Simulation summary

Compound & Symmetry & System & Method & Result & measured \\
\hline
silver copper sulfide & Cmcm, no. 63 & at a pressure of 5 GPa & PBEsol & unit-cell edge length a 3.970 angstrom; cell parameter along the c axis 7.367 angstrom; mass per unit volume 7.159 g cm⁻³; average nearest-neighbor distance 2.287 angstrom; minimum distance from Cu to its nearest neighbors 2.207 angstrom; largest Cu–ligand distance in the first coordination shell 2.263 angstrom & AgCuS (stromeyerite, Cmcm) at ambient pressure: density 6.194 g/cm³ (X-ray density); AgCuS (Cmcm): a = 4.06, b = 6.66, c = 7.99 Å (diffraction, on the paper's own axes) \\
SnSi5C4Ge2 & P3m1 & - & PBE & unit-cell edge length a 3.419 angstrom; cell parameter along the c axis 17.36 angstrom; mass per unit volume 4.274 g cm⁻³; average nearest-neighbor distance 1.992 angstrom; minimum distance from Ge to its nearest neighbors 2.274 angstrom; largest Ge–ligand distance in the first coordination shell 2.395 angstrom & - \\
Tm2Ni12As7 & P-6, no. 174 & - & PBE & unit-cell edge length a 9.332 angstrom; cell parameter along the c axis 3.813 angstrom & - \\
SnMoS4 & P-6m2, no. 187 & biaxially strained by +1.5% in the (0001) plane & PBE+D3(BJ) & unit-cell edge length a 3.418 angstrom; cell parameter along the c axis 11.80 angstrom; mass per unit volume 4.769 g cm⁻³; average nearest-neighbor distance 2.516 angstrom; minimum distance from Mo to its nearest neighbors 2.469 angstrom; largest Mo–ligand distance in the first coordination shell 2.469 angstrom & - \\
chromium mononitride & I4/mmm, no. 139 & - & PBE & unit-cell edge length a 2.932 angstrom; cell parameter along the c axis 4.119 angstrom; mass per unit volume 6.191 g cm⁻³; average nearest-neighbor distance 2.060 angstrom; minimum distance from Cr to its nearest neighbors 2.060 angstrom; largest Cr–ligand distance in the first coordination shell 2.073 angstrom & CrN (fcc, Fm-3m): density 6.12 g/cm³ \\
RhPd & R-3m, no. 166 & biaxially strained by +1.5% in the (0001) plane & PBEsol & unit-cell edge length a 2.753 angstrom; cell parameter along the c axis 26.20 angstrom; mass per unit volume 12.13 g cm⁻³; average nearest-neighbor distance 2.666 angstrom; minimum distance from Pd to its nearest neighbors 2.713 angstrom; largest Pd–ligand distance in the first coordination shell 2.756 angstrom & - \\
Hf3NbO8 & I-42m & -1.5% uniaxial strain along [001] & PBE & unit-cell edge length a 5.092 angstrom; cell parameter along the c axis 10.27 angstrom; mass per unit volume 9.432 g cm⁻³; average nearest-neighbor distance 2.047 angstrom; minimum distance from Nb to its nearest neighbors 1.996 angstrom; largest Nb–ligand distance in the first coordination shell 1.996 angstrom & - \\
B-tantalum(V) oxide & C2/c, no. 15 & - & r2SCAN & unit-cell edge length a 12.85 angstrom; cell length b 4.873 angstrom; cell parameter along the c axis 5.542 angstrom; mass per unit volume 8.713 g cm⁻³; average nearest-neighbor distance 1.896 angstrom; lattice angle β of the conventional cell 103.8 ° & a = 12.785, b = 4.854, c = 5.528 Å (X-ray powder diffraction, on the paper's own axes); Ta2O5 (phase not stated): density 7.8 g/cm³ \\